At the PBEsol level, AlNiIrCo [No. 47] shows a lowest Γ-point phonon frequency excluding acoustic modes (imaginary reported as negative) of 144.0 cm-1.
At the PBE+SOC level, Al$_{2}$Cu$_{5}$Ni [No. 166] (constrained to the AgCu$_{5}$Al$_{2}$ lattice) shows a density of states within about 0.2 eV of the Fermi energy of 0.349 states/eV per atom.
According to PBE, Ta$_{2}$O$_{5}$ [No. 55] has a V/N of 18 A^3/atom. Experimentally, Ta2O5 (Pmmm) has a volume of 12.73 Å³/atom (diffraction).
According to HSE06@PBE, an ultrathin sheet of WSSe (uniaxially strained by +1% along a shortest lattice vector) has a valence band maximum below the vacuum level of 5.5 eV.